Calculated properties

WO<sub>3</sub> [Cmcm], -2% strain applied along the [100] axis by PBE → volume 14.2 Å³/atom; vs lab value: unstrained WO3 (P21/c): volume = 13.24 Å³/atom (diffraction)
ordered InTe<sub>0.5</sub>Se<sub>0.5</sub> [R3m], -1.5% (0001) biaxial strain by PBE+D3(BJ) → lowest optical phonon at the zone centre (negative if imaginary) 35.03 cm⁻¹
Ba2TiSnO6 [P4/mmm], -1% biaxial strain in the (110) plane by MACE-MPA-0 (machine-learned potential) → energy relative to the unstrained cell 2.487 meV/atom, mean in-plane stress, positive in tension -2.944 GPa
Ge2SiN4 [I-42d] by LAK (remark: doubtful) → hole mass (harmonic mean over directions) 1.570 m_e
TiHf<sub>2</sub>NbO<sub>8</sub> [P2], -0.75% strain applied along the [010] axis by vdW-DF-cx → net magnetic moment 0.06 μB/atom
ZrPtS<sub>2</sub>Se<sub>2</sub> [P2/m] by GW (G₀W₀@PBE) → calculated band gap 0.99 eV
CdTiO<sub>2</sub>S [P4/mmm] by r2SCAN → density of states within about 0.2 eV of the Fermi level 0.089 states/eV per atom
ordered ZnTe<sub>0.5</sub>Se<sub>0.5</sub> [P-4m2], ε<sub>biax</sub> = +1% in the (100) plane, all other strains zero by HSE06@PBE → calculated band gap 1.58 eV; vs lab value: unstrained ZnTe0.5Se0.5 (alloy, F-43m): band gap = 2.3 eV
Fe<sub>2</sub>Co<sub>3</sub>Ni<sub>3</sub> [Pmmm] by PET-OMat-S (machine-learned potential) → bulk modulus 181 GPa
In<sub>2</sub>Ga<sub>2</sub>PAs<sub>3</sub> [Pm] by PBEsol → lowest optical phonon at the zone centre (negative if imaginary) 45.83 cm⁻¹
cubic LaAlO3 [Pm-3m], +2.4% biaxial strain in the (001) plane by CHGNet 0.3.0 (machine-learned potential) → energy relative to the unstrained cell 12.35 meV/atom, mean in-plane stress, positive in tension 6.810 GPa
PbSnO<sub>2</sub> [R3m], ε<sub>biax</sub> = +3% in the (0001) plane, all other strains zero by r2SCAN → calculated band gap 1.35 eV
Ba3TaHf2O9 [P4/mmm] by PBE (remark: doubtful) → density of states within about 0.4 eV of the Fermi level 0.148 states/eV per atom
ordered In<sub>0.5</sub>Ga<sub>0.5</sub>As [R3m], lattice parameters set to InGaP<sub>2</sub> values by PBEsol → calculated smallest direct gap 0.222 eV; vs lab value: unstrained In0.5Ga0.5As (alloy, F-43m): band gap = 0.75 eV
ordered Cd<sub>0.25</sub>Mg<sub>0.75</sub>O [P3m1], [0001], [11-20] shear strain component = +3.6% by HSE06@PBE → calculated smallest direct gap 2.564 eV
ordered WS<sub>0.25</sub>Se<sub>1.75</sub> [Pm], [010], [001] shear strain component = +3.6% by LDA (remark: doubtful) → mean electron effective mass 0.45 m_e